Calculated properties

Within r²SCAN+rVV10, MgV₂O₆·2H₂O (C2/m) is found to have a shear modulus of 35 GPa and a Young's modulus of 88 GPa. Within HSE06, Y₃Sb₅O₁₂ (I4̄3m) is found to have a formation energy of -2.3 eV/atom. Within r²SCAN+rVV10, Na₃VSe₄ (I4̄2m) is found to have a formation energy of -1.0 eV/atom. A neutral Zn vacancy in CsGdZnSe3 (Cmcm) was studied in r²SCAN+rVV10, where its change of the net moment by a vacancy equals 0.00 μB. Within r²SCAN, the (11-20) surface of Ti9O2N4 (P-3c1) is found to have a work function of 3.5 eV. defect chalcopyrite CdAl₂S₄ (I4̄) was studied in HSE06, where its computed band gap equals 4.0 eV. Measurements on it find a band gap of 3.94 eV (single crystal, 85 K, transmittance and reflectance). Within an estimate of Ce³⁺'s light (r²SCAN+U ΔSCF and a learned potential's force constants, scaled to measurement), Ca18Ac9P8NBr36 (P3m1) is found to have an estimated energy of Ce³⁺'s 5d-4f emission of 1.88 eV. YWSbO6 (P2/c) was studied in r²SCAN, where its volume equals 14 Å³/atom. TaB (I4₁/amd) (slab: large) was studied in r²SCAN (remark: −0.29 eV on another face), where its adsorption energy of H by r2SCAN equals -0.52 eV. Within HSE06, Bi₈In₃RuTa₃WO₂₈ (P1) is found to have a magnetic moment of 0.0 μB/atom. Si₁₂C₁₁ (C222) was studied in DD-r²SCANH, where its excess of the least direct gap over the band gap by DD-r2SCANH equals 0.77 eV. B₅C₆N₅ (Cc) was studied in r²SCAN, where its magnetic moment equals 0.0 μB/atom. Within r²SCAN+U, alpha-TiO is found to have a volume of 11 Å³/atom. Measurements on TiO (C2/m) find a volume of 10.80 Å³/atom (diffraction). Within r²SCAN+rVV10, the (01-18) surface of InAlAs2 (R3m) is found to have a surface energy of 0.8 J/m2. Within r²SCAN, NiFe₂O₄ (I4̄2d) is found to have a density of 5.44 g/cm³, an energy above competing phases of -46 meV/atom and a cohesive energy of 5.19 eV/atom. When NiFe2O4 (spinel, Fd-3m) is measured, the density is 5.38 g/cm³ (X-ray density). Ba₂CuUO₆ (I4/m) was studied in r²SCAN, where its density equals 7.51 g/cm³, its energy above competing phases equals 21 meV/atom and its cohesive energy equals 5.88 eV/atom.